Within r2SCAN+rVV10, the (012) surface of ReTcSe2S2 (P-1) is found to have a γ_surf of 0.7 J/m².

Within r²SCAN, the (211) surface of NbRuB (Pmma) is found to have a γ_surf of 3.0 J/m².

The (100) surface plane of SbP (Fm-3m) was studied in r²SCAN (remark: perhaps lowered by a distortion), where its γ_surf equals 0.3 J/m².

Within r2SCAN+D4, Sb2TeSe2 (Pnma) is found to have a magnetization M of 0.0 Bohr magnetons per atom.

BaZn2Ga2 (I4/mmm) (without spin polarization) was studied in r²SCAN, where its volume equals 22 Å³/atom.

BaSn3 (P63/mmc) was studied in r²SCAN, where its volume equals 32 Å³/atom. When it is measured, the volume is 30.93 Å³/atom (120 K, diffraction).

K4Sr28Sn11Bi28 (P222) was studied in r2SCAN+rVV10, where its lattice thermal conductivity along the most conductive direction at 300 K (BTE, r2SCAN) equals 0.33 W/(m K).

ordered Hg0.5Cd0.5I2 (I-4) (wavelength: 1550) was studied in crystal optics for second-harmonic generation (r2SCAN's bands, shifted to HSE06's gap), where its optical birefringence at 1550 nm equals 0.049 and its minimum phase-matchable second-harmonic wavelength λSH equals 796 nm.